| compound | space group | system | method | remark | result | lab value |
|---|---|---|---|---|---|---|
| orthorhombic indium(I) chloride (InCl) | Cmcm | - | HSE06@PBE | - | theoretical smallest direct gap 1.800 eV | - |
| monoclinic Al2GeSiO7 | Cm | (010) face, thickness t = 7.8 Å | WC | doubtful: it includes the strain energy of another functional's geometry | surface energy 1.64 J/m2 | - |
| Nb2WMo3 | Cmm2 | - | PET-OMat-S (machine-learned potential) | - | volume 16.6 Å³/atom | - |
| rock-salt magnesium sulfide | - | - | DFT (PBEsol) | - | lattice constant a 5.178 Å; density 2.697 g/cm³; mean distance to the nearest neighbour 2.589 Å; mean distance from S to its 6 nearest neighbours 2.589 Å | a = 5.203 Å (powder, X-ray diffraction), density 2.68 g/cm³ (cubic, theoretical density) |
| MgZn3O4 | Amm2 | (010) surface, 4.0 Å film | WC | - | theoretical band gap 0.00 eV | MgZn3O4 (alloy, P63mc): band gap 3.83 eV (film, optical absorption) |
| α-cristobalite SiO2 | P41212 | (001) surface, 10.3 Å film | BKS (force field) | - | surface energy 3.12 J/m2 | SiO2 (phase not stated): mean surface energy 0.287 J/m² (surface free energy in vacuo) |
| Nb3BC | Pmc21 | - | DFT (PBEsol) | - | theoretical band gap 0.00 eV | - |
| MgZnBr4 | P2/m | - | PBE+D3(BJ) | - | lattice constant a 6.243 Å; lattice constant b 3.776 Å; lattice constant c 6.545 Å; density 4.405 g/cm³; mean distance to the nearest neighbour 2.638 Å; β of the conventional cell 90.09 ° | - |
| PbSi3C3Sn | - | atomically thin sheet | DFT (PBE) | doubtful | work function 4.63 eV | - |
| rock-salt PbTe | Fm-3m | - | r2SCAN meta-GGA | - | lattice constant a 6.536 Å; density 7.965 g/cm³; mean distance to the nearest neighbour 3.268 Å; shortest distance between two atoms 3.268 Å | a = 6.452 Å (300 K), density 8.219 g/cm³ (NaCl-type) |
| rhombohedral In3Ga2P4As | R3m | (11-20) face, thickness t = 6.2 Å | DFT (PBE) | - | electron affinity 4.58 eV | - |
| Co | - | (001) film, about 10 Å thick, with Ir for the outermost Co | DFT (PBEsol) | doubtful | net moment 1.09 μB/atom | - |
| tetragonal potassium tetrafluoroaluminate (KAlF4) | I-4m2 | (100) face, thickness t = 11.0 Å | HSE06@PBE | - | ionization energy 10.69 eV | - |
| BAs | P3m1 | sheet, 3 layers | PW91 | - | electron affinity 4.43 eV | - |
| rock-salt aluminum nitride | - | (001) face, thickness t = 22.2 Å | PBE+D4 | - | ionization energy 4.77 eV | AlN (P63mc): ionisation energy 9.5 eV (air-exposed epitaxial film, unchanged after sputter and anneal, synchrotron ARUPS) |
| LaYAl2O6 | R32 | neutral Y vacancy, 40-atom cell | DFT (PBE) | - | net spin moment of the cell 2.984 μB; largest spin moment on one atom 0.251 μB | - |
| trigonal V2N3 (vanadium nitride) | P-3m1 | manganese dopant on a vanadium site, site fraction 1/14 | DFT (PBEsol) | doubtful | density of states within about 0.4 eV of the Fermi level 0.455 states/eV per atom | - |
| monoclinic Sc4AlGaN6 (scandium aluminum gallium nitride) | C2/m | (010) face, thickness t = 4.6 Å | DFT (PBE) | doubtful: it includes the strain energy of another functional's geometry | surface energy 2.83 J/m2 | - |
| galena (lead sulfide) | Fm-3m | (001) face, thickness t = 11.8 Å | DFT (PBEsol) | - | theoretical smallest direct gap 1.144 eV | bulk PbS (rocksalt, Fm-3m): smallest direct gap 0.41 eV (300 K, direct) |
| trigonal Cd2SSe | P3m1 | (11-20) face, thickness t = 8.4 Å | AM05 | - | electron affinity 4.11 eV | - |
| hexagonal Ca3Au3PSb2 | P-6 | - | rev-vdW-DF2 | - | density of states within about 0.4 eV of the Fermi level 0.153 states/eV per atom | - |
| Cs6OCl4 | R-3c | - | r2SCAN meta-GGA | - | energy of formation -1.97 eV/atom | - |
| orthorhombic Sc2Hf5ZrN2 (scandium hafnium zirconium nitride) | Amm2 | - | PET-OMat-S (machine-learned potential) | - | volume 18.6 Å³/atom | - |
| hexagonal Ag4BC3 | P-6m2 | - | SevenNet-0 (machine-learned potential) | doubtful: the cell and its end members may not have kept one structure | energy of mixing from AgB and AgC in the P63/mmc structure -51.40 meV/atom | - |